BiRh6Sn3Sr (space group No. 187) | PBEsol | N(E) within ~0.4 eV of EF 0.477 states/eV per atom
BaCO3 (space group No. 155) | WC | average volume per atom 16.9 A^3/atom; vs lab value: BaCO3 (Pnma): volume = 15.19 Å³/atom (diffraction)
Hg2MgMn3Te6 (space group No. 5) | r2SCAN | heat of formation -0.52 eV/atom
TaCoSi (space group F-43m) | PBEsol | bulk modulus B 220 GPa
AgCo4Ni3 (space group No. 115) | r²SCAN-L (remark: doubtful: it includes the strain energy of another functional's geometry) | heat of formation 0.15 eV/atom
BaCrS2 (space group P4/nmm) | TM | net magnetization 1.00 μ_B/atom
Zr2W3TiC6 (space group P4mm) | PBEsol+DMFT | largest persistent d-electron local moment in the paramagnet 0.024 μ_B | maximum instantaneous local moment of a d shell 1.512 μ_B | QP mass enhancement 1.014
Fe5Hf4Sc (space group No. 123), in the unit cell of ScTa4Fe5 | PBEsol | calculated VBM–CBM gap 0.00 eV